Calculated properties

| compound | space group | case | experiment | functional | remark | result |
|---|---|---|---|---|---|---|
| MgCd2ZnSe4 | P3m1 | Bi substituting for Se (next to 3 Mg and 1 Zn), 1 in 16 | - | LDA | doubtful: the moment doesn't fit the electron count, so bands are partly filled on this k-mesh | theoretical HOMO-LUMO gap 0.000 eV |
| tetragonal TiNb2Ga4 | I4/mmm | - | - | MACE-MPA-0 (machine-learned potential) | - | B0 128 GPa |
| Mn3Fe3Ni4 | P4/mmm | (110) surface, 6.9 Å film | - | PBEsol | - | density of states within about 0.2 eV of the Fermi energy 1.260 states/eV per atom; spin polarisation in the vicinity of the Fermi level -22.62 %; maximum spin magnetic moment on a single atom 3.854 μB |
| rhombohedral MgSnGe2O6 | R3 | 2D sheet, 1 layer | - | LDA | doubtful: this method may have relaxed the cell to another structure than the given one | cleavage energy 0.16 J/m² |
| monoclinic TiPtS3Se | Cm | neutral Pt-site vacancy, 36-atom cell | - | r²SCANh+SOC | - | theoretical maximum gap around the Fermi energy 1.072 eV; theoretical HOMO-LUMO gap 1.072 eV |
| Pd2Si | P31m | - | - | AM05 | - | density of states within about 0.4 eV of the Fermi energy 0.229 states/eV per atom |
| Ir2CuO6 | P42/mnm | (100) surface, 6.7 Å film | - | SOGGA | - | density of states within about 0.2 eV of the Fermi energy 0.613 states/eV per atom |
| filled skutterudite BaFe4Sb12 | - | neutral Sb-on-Fe antisite, 34-atom cell, from the pure elements | - | AM05 | doubtful: it includes the strain energy of another functional's geometry | E_f 0.94 eV |
| monoclinic BiTeS(001) | C2/m | 16.9 Å film | - | r²SCAN | - | CBM depth below vacuum 4.12 eV |
| Heusler Rh2NiSn | - | - | saturation moment per atom 0.15 μB (L2_1 Heusler, 4.2 K, in 66 kOe field) | HSE06 | - | total magnetic moment per atom 0.35 μ_B/atom |
| orthorhombic GaAlS3 | Cmc2_1 | neutral Al-site vacancy, 30-atom cell | - | TASK | - | net spin magnetization integrated over the cell 2.929 μB; maximum spin magnetic moment on a single atom 0.387 μB |
| rhombohedral Cs3BiTe3 | R3m | - | - | PBEsol | - | electron band mass 0.40 m_e |
| Ba2SrMg | P4/mmm | (110) surface, 18.3 Å film | - | PBEsol | doubtful | density of states within about 0.2 eV of the Fermi energy 1.352 states/eV per atom |
| orthorhombic ordered In0.75Ga0.25P | I2_12_12_1 | - | In0.75Ga0.25P (P63mc): band gap 1.6 eV (nanostructure, 10 K, photoluminescence assigned to band-to-band emission) | HSEsol | - | theoretical maximum gap around the Fermi energy 1.599 eV; theoretical HOMO-LUMO gap 1.599 eV |
| tetragonal ordered W0.5Mo0.5Si | P4mm | - | - | r²SCAN | - | density of states within about 0.4 eV of the Fermi energy 0.307 states/eV per atom |
| orthorhombic ordered CoTeCl0.5Br0.5 | Pmm2 | - | - | PBEsol+SOC | - | maximum spin magnetic moment on a single atom 0.005 μB |
| monoclinic Cs2CdPbO4 | P2/m | - | - | r²SCAN | - | B0 79 GPa |
| Y5P4S | - | (100)-oriented film, about 9 Å thick ({310} on the underlying cubic axes) | - | HSE06 | - | density of states within about 0.2 eV of the Fermi energy 0.196 states/eV per atom |
| V2Cl3Br3 | P-62m | Cd substituting for V, 1 in 6 | - | r²SCAN+D3(BJ) | - | density of states within about 0.4 eV of the Fermi energy 0.456 states/eV per atom; spin polarisation in the vicinity of the Fermi level 99.93 %; net spin magnetization integrated over the cell 8.999 μB; maximum spin magnetic moment on a single atom 1.954 μB |
| orthorhombic V2MoSi(110) | Ama2 | 7.7 Å film | - | r²SCAN | - | average distance from each atom to its closest neighbor 2.399 Å; vertical distance between the film's topmost and bottommost nuclei 6.304 Å; min. internuclear distance 2.278 Å |
| rhombohedral LiScC2O6 | R-3 | B incorporated on the C sublattice, 1 in 8 | - | r²SCAN+D3(BJ) | - | net spin magnetization integrated over the cell 1 μB; maximum spin magnetic moment on a single atom 0.201 μB |
| CuAlTe2 | I-42d | Ga substituting for Cu, 1 in 10 | - | r²SCAN | - | cell parameter a 6.100 Å; c-axis lattice parameter 12.07 Å; mean dopant-site bond length (CN = 4) 2.958 Å; relative change in mean atomic volume 2.525 % |
| orthorhombic Li12As2BiP | Imm2 | - | - | HSE06 | doubtful: it includes the strain energy of another functional's geometry | mixing energy relative to Li6AsBi and Li6AsP in the P-6m2 structure 5.193 meV per atom |
| tetragonal ordered CsSrAs0.5Sb0.5 | P4mm | neutral Cs-site vacancy (9-fold site), 24-atom cell | - | TASK | - | net spin magnetization integrated over the cell 0.929 μB; maximum spin magnetic moment on a single atom 0.055 μB |
| IrZn2Ge | P63/mmc | - | - | PBEsol | - | volume 15.2 Å³ per atom |
| Fr5HF4 | I4/m | (001) surface, 9.2 Å film | - | HSE06 | - | specific surface energy 0.10 J/m² |
| tetragonal TiW2(001) | I4/mmm | 9.5 Å film | - | HSE06 | - | work function φ 3.97 eV |
| tetragonal dihafnium silicide (Hf2Si) | I4/mcm | - | formation enthalpy -190 kJ/mol, or -0.65 eV/atom (298 K) | HSE06 | doubtful: it includes the strain energy of another functional's geometry | ΔHf -0.81 eV/atom |
| tetragonal Pt2CuAl | I4/mmm | neutral Cu-site vacancy, 32-atom cell, from the pure elements | - | AM05 | doubtful: it includes the strain energy of another functional's geometry | E_f 1.00 eV |
| triclinic Ag3Br2Cl2 | P-1 | - | - | r²SCAN+SOC | - | theoretical band gap Eg 0.00 eV |
| BaPdP | P-6m2 | neutral Ba-on-Pd antisite, 24-atom cell | - | r²SCAN+SOC | doubtful | density of states within about 0.4 eV of the Fermi energy 0.335 states/eV per atom |
| NaBa4CuC2O10 | I-42m | neutral O vacancy (site 1 of 3), 36-atom cell, from the pure elements | - | PBEsol | - | E_f 4.86 eV |